MS0 run on Ni₃SnN (space group Pm3̄m) finished: electronic density of states near the Fermi level (within about 0.4 eV) = 0.452 states/eV per atom
SCAN run on RbLaTl₂I₆ (space group R3) finished: harmonic mean of the directional hole effective masses = 1.153 m₀
r2SCAN+D3(BJ) run on LiGaSiSe₄ (space group I4̄) (remark: doubtful: it includes the strain energy of another functional's geometry) finished: formation energy per atom = -0.82 eV/atom
SevenNet-l3i5 (machine-learned potential) run on CdZnS₂ (space group Pmn2₁), on the lattice of HgZnS2 finished: lowest ω_opt(Γ) (< 0 if imaginary) = 48.77 cm-1
PET-OMAD-S (machine-learned potential) run on RbLiZnF₆ (space group P312), -1.5% uniaxial strain along [0001] (remark: without LO-TO splitting) finished: highest optical phonon frequency at Γ = 471 cm-1
HSE run on Pb₂SeTe (space group Pmm2) finished: calculated VBM–CBM gap = 0.92 eV [expt.: PbSe0.5Te0.5 (alloy, Fm-3m): band gap = 0.3 eV (300 K, optical gap)]
r²SCAN run on InGa₃P₃Sb (space group P3m1), +0.8% biaxial strain in the (11-20) plane finished: cell volume per atom = 23.9 Å³/atom
r²SCAN run on Nb₃Au₂ (space group I4/mmm), -1.2% biaxial strain in the (001) plane finished: cell volume per atom = 17.5 Å³/atom [expt.: unstrained Nb3Au2 (I4/mmm): volume = 17.34 Å³/atom (diffraction)]
BLYP run on Ni₂CuIn (space group P4/mmm), on the lattice of Pd2CuIn finished: electronic density of states near the Fermi level (within about 0.2 eV) = 0.506 states/eV per atom, Fermi-surface average of v_F = 3.323 10⁵ m/s, highest spin magnetic moment among all atomic sites = 0.000 Bohr magnetons
r2SCAN+rVV10+SOC run on BiSeCl (space group Pmmn) finished: cell volume per atom = 29.8 Å³/atom
GGA-PBEsol run on CaScSb (space group P4/nmm) (remark: doubtful) finished: ab-plane electron-phonon resistivity at 300 K = 76.48 micro-ohm cm, c-axis electron-phonon resistivity at 300 K = 99.03 micro-ohm cm, dimensionless electron–phonon coupling λ_el-ph = 0.379, electron mean free path at 300 K = 3.958 nm
DFT-LDA run on Zn2HgPI3 (space group Pm) finished: cell volume per atom = 30.8 Å³/atom
r²SCAN run on CuAl₂AsS₂ (space group I4̄m2) finished: cell volume per atom = 19.8 Å³/atom
HSE run on AgNO₃ (space group R3̄c) finished: calculated VBM–CBM gap = 3.65 eV
MACE-MPA-0 (machine-learned potential) run on Be₂Pb₂BiSb₃ (space group C2) finished: formation energy per atom = 0.15 eV/atom
rVV10 run on Y₂H₂ClI₃ (space group P3m1) finished: cell volume per atom = 25.0 Å³/atom
TASK run on CaMg2S3 (space group Immm) finished: harmonic mean of the directional hole effective masses = 0.641 m₀
rVV10 run on PbGe2Br6 (space group C2/m) finished: compression modulus = 20 GPa
AM05+SOC run on Li3CoO4 (space group Cmmm), on the lattice of Li3IrO4 finished: highest spin magnetic moment among all atomic sites = 1.205 Bohr magnetons, largest single-atom μ_orb (magnitude) = 0.033 Bohr magnetons
HSE run on CdZn5S5Se (space group P3m1) finished: electron effective mass = 0.19 m₀
AM05 run on LaAuZnGa₂ (space group I4̄m2) finished: electronic density of states near the Fermi level (within about 0.2 eV) = 0.356 states/eV per atom
PET-OMat-S+D3(BJ) (machine-learned potential) run on Mg₂SCl₂ (space group R3̄m) (remark: without LO-TO splitting) finished: highest optical phonon frequency at Γ = 384 cm-1
mBEEF run on Li₂TiTeO₆ (space group Fm3̄m) finished: formation energy per atom = -2.06 eV/atom
PET-OMat-S (machine-learned potential) run on SrSn₅Te₆ (space group C2/m) finished: formation energy per atom = -0.52 eV/atom